1. Hf2 S5 Se1 Sn1 (P3m1), biaxial ε∥ = +3%, (0001) plane: r2SCANh calculated minimum vertical band gap 2.358 eV
2. HfSnO4 (P-3m1): r2SCAN+D3(BJ) theoretical density 7.407 g/cm³, mean NN distance 2.091 angstrom, a 3.206 angstrom, unit cell dimension c 18.20 angstrom, mean distance between the oxygen site and the 3 closest atoms 2.091 angstrom
3. MnCoPt6Ni6 (Cm): MACE-MPA-0 (machine-learned potential) B0 214 GPa
4. NbPt4Se8Te2 (P3m1): optPBE-vdW volume 24 Å^3/atom
5. In1 S2 Y1 (R3̄m): PBEsol B0 48 GPa
6. Fe1 O4 Si4 (Cmmm): v2-sregTM net magnetic moment μ 0.3 μ_B/atom
7. C2 Pt1 V5 (Immm): BEEF-vdW formation energy from the elements -0.4 eV atom⁻¹
8. Ba3HfTi2O9 (Amm2): r2SCAN a 12.04 angstrom, cell length b 5.801 angstrom, unit cell dimension c 5.830 angstrom, theoretical density 6.768 g/cm³, mean NN distance 2.108 angstrom, minimum distance from Hf to its nearest neighbors 2.049 angstrom
9. Au1 Cu3 Sn4 (P3̄m1), [112̄0] axis strained uniaxially by -0.5%: PBEsol volume 19 Å^3/atom
10. Cd3 Hg1 S1 Se3 (P3m1): r2SCAN second-order elastic constant C13 38.36 GPa, second-order elastic constant C33 84.98 GPa, second-order elastic constant C44 12.38 GPa, Poisson's ratio (Voigt–Reuss–Hill average) 0.373, longitudinal wave velocity of the polycrystalline aggregate 3.503 km/s, polycrystalline transverse sound velocity 1.579 km/s
11. C₁₂H₁₂N₂Te₂ (P1̄), external pressure of 2 GPa: LDA hole conductivity effective mass (directional harmonic mean) 0.868 m0
12. Al1 In2 Se2 Te1 (Cm), biaxial ε∥ = -3%, (001) plane: rev-vdW-DF2 hole conductivity effective mass (directional harmonic mean) 0.268 m0, E_strained − E_unstrained 13.90 meV atom⁻¹, half-trace of the in-plane stress tensor (compression negative) -2.547 GPa
13. Br1 Cs2 F6 Fe1 (I4/mmm), alternating spin-up and spin-down (110) planes: r2SCAN net magnetic moment μ 0.0 μ_B/atom
14. Al2 Pd1 Pt1 Y4 (Pmm2): PET-OMat-S (machine-learned potential) formation energy from the elements -0.7 eV atom⁻¹
15. Br4 Hg1 Li2 (Ama2): PBEsol formation energy from the elements -1.2 eV atom⁻¹
16. C12 O12 Ru4 S4 (I4̄3m), external pressure of 3 GPa: rVV10 volume 14 Å^3/atom
17. In2 Sn1 Ti5 (I4/mmm): r2SCAN volume 18 Å^3/atom
18. Al6 Ta1 W1 (C2/m): PBEsol formation energy from the elements -0.2 eV atom⁻¹
19. AgCu2AsSO3 (Cm): PBEsol volume 14 Å^3/atom
20. SrWF6 (Fm-3m): PBEsol (remark: without LO-TO splitting) top zone-centre optical mode 642 1/cm
21. Cu9 Ni1 (Cm), under uniaxial strain of -3% in the [001] direction, other dimensions fixed: PBEsol DOS within ~0.2 eV of EF 0.370 states/eV per atom, E_strained − E_unstrained 8.566 meV atom⁻¹, uniaxial stress σ (positive in tension) -7.882 GPa
22. Al1 Bi1 Cl6 (R3̄): PBEsol volume 24 Å^3/atom [experiment: Al1 Bi1 Cl6 (P21/c): volume 29.79 Å³/atom (diffraction)]
23. Mo1 Pd1 V1 W1 (P4mm), P4mm atomic arrangement with 29% mixed pairs: PBEsol calculated bandgap energy 0.0 eV
24. Co1 Cu1 Ru2 (P4/mmm): PBEsol second-order elastic constant C12 202.1 GPa, second-order elastic constant C13 209.0 GPa, second-order elastic constant C33 332.8 GPa, second-order elastic constant C44 171.3 GPa, maximum local spin moment 0.720 μ_B, Poisson's ratio (Voigt–Reuss–Hill average) 0.304